Computed values

tetragonal Co2 Fe3 Ni1 (P4/mmm, No. 123) by MEAM (force field) → V/N 11.6 A^3/atom
rhombohedral Ga1 In1 O6 Sc2 (R3, No. 146) by PBEsol → V/N 11.4 A^3/atom
ilmenite NaSbO3 (R-3) by RPBE → V/N 14.2 A^3/atom [observed: volume = 12.92 Å³/atom (diffraction)]
trigonal ordered InSe₀.₅S₀.₅ (P3m1, No. 156) by PBE+D3(BJ) → V/N 27.7 A^3/atom
orthorhombic Hg3 In1 (Pmmn, No. 59) by PET-OMAD-S (machine-learned potential) → V/N 24.0 A^3/atom
cubic perovskite YAlO₃ by PBE → V/N 10.3 A^3/atom [observed: YAlO3 (P63/mmc): volume = 12.34 Å³/atom (diffraction)]
orthorhombic Al3 Co6 Ni1 Ta1 Ti1 (Pmm2, No. 25) by PBEsol → V/N 12.0 A^3/atom
cubic Nb1 Se4 Tl3 (I4̄3m, No. 217) by PBE → V/N 32.3 A^3/atom
OsCoSb4 (P2/m) by PET-OMat-S (machine-learned potential) → V/N 21.3 A^3/atom
hexagonal B2 La1 Ru3 (P6/mmm, No. 191) by r2SCAN → V/N 13.6 A^3/atom [observed: volume = 13.63 Å³/atom (diffraction)]
monoclinic ordered NbAs₀.₅P₀.₅ (Pc, No. 7) by PBE → V/N 16.8 A^3/atom
orthorhombic Hf1 O4 Sn1 (Cmmm, No. 65) by optB88-vdW → V/N 12.6 A^3/atom